DFT results

| Crystal | Symmetry | Case | Functional | Result | measured |
|---|---|---|---|---|---|
| Cd2UF7 | I4/mmm | - | r2SCAN | E_f -3.1 eV per atom | - |
| NaMnF3 | Pna21 | - | r2SCAN+U | site magnetic moment (max.) 4.25 Bohr magnetons; saturation magnetic polarisation J_s 0.00 T; energy by which FM order is favored over the best competing order -22 meV per magnetic atom | - |
| Tl2ScS2Cl | P21/m | - | r2SCAN | G 15 GPa; modulus of elasticity in tension 38 GPa | - |
| Nb3Ga2 | P4/mbm | - | PBE | cell volume per atom 17 A^3/atom | volume = 16.77 Å³/atom (diffraction) |
| Li9Ni2O4F5 | Immm | - | r2SCAN+rVV10 | calculated energy gap 1.5 eV | - |
| (C4H8S2)(C2I2) | C2/m | - | r2SCAN+D4 | calculated lowest direct bandgap 3.90 eV | - |
| CaO6 | I-42d | - | r2SCAN | cell volume per atom 15 A^3/atom | - |
| TlInP2Se6 | P-1 | - | r2SCAN | calculated energy gap 1.8 eV | - |
| (Se2S6)(I2) | C2/c | - | r2SCAN+rVV10 | density ρ 3.20 g/cm3; energy of cohesion 2.64 eV per atom | - |
| ordered K0.5Na0.5FeO2 | Pc | - | PBE | site magnetic moment (max.) 3.19 Bohr magnetons; saturation magnetic polarisation J_s 0.00 T; energy by which FM order is favored over the best competing order -634 meV per magnetic atom | - |
| Rb2TeO4 | I4/mmm | - | r2SCAN | bulk modulus K 65 GPa | - |
| LiCr2O4 | Pmc21 | element: Cr | PBEsol+U+V | average Hubbard interaction ⟨U⟩ by the linear-response (LR) method 7.33 eV; linear-response inter-site V averaged over the ligands 1.33 eV; d character of the VBM (PBEsol+U+V) 26 % | - |
| hematite (Fe2O3) | - | - | HSE06 | calculated lowest direct bandgap 3.44 eV; density ρ 5.28 g/cm3 | smallest direct gap = 2.58 eV (corundum, photoelectrochemical spectral response), density = 5.3 g/cm³ (haematite, specific gravity) |
| ScZrTi2As2 | I4mm | - | r2SCAN | bulk modulus K 130 GPa | - |
| Hf2Zr2In | Cmmm | - | r2SCAN | G 56 GPa; modulus of elasticity in tension 143 GPa | - |
| KTe | I4/mcm | - | r2SCAN | density ρ 3.88 g/cm3; decomposition energy (negative if stable) 15 meV atom⁻¹; energy of cohesion 2.56 eV per atom; DOS at E_F 0.32 per eV per atom | - |